Simulation summary

HfMn2Cu2Zn (Imm2) was studied in DFT-PBEsol, where its cell volume per atom equals 13 Å^3/atom. Within N12, TaNb2Mo2Rh (I4mm) (at a pressure of 16 GPa) is found to have a cell volume per atom of 15 Å^3/atom. Mo2B3 (Imm2) was studied in MS2, where its cell volume per atom equals 10 Å^3/atom. BiSeCl (P3m1) was studied in HSE06+D3, where its cell volume per atom equals 30 Å^3/atom. In2BiSbS6 (Pmn21) was studied in DFT-PBEsol, where its cell volume per atom equals 23 Å^3/atom. Within DFT-HSE06, scheelite-type LuAsO4 is found to have a cell volume per atom of 11 Å^3/atom. Measurements on LuAsO4 (I41/amd) find a volume of 12.53 Å³/atom (diffraction). Within DFT (LDA), In5GaSe3S3 (P3m1) is found to have a cell volume per atom of 26 Å^3/atom. stannite Cu2HgSnSe4 was studied in DFT-r2SCAN, where its cell volume per atom equals 25 Å^3/atom. As measured, it has a volume of 24.25 Å³/atom (diffraction).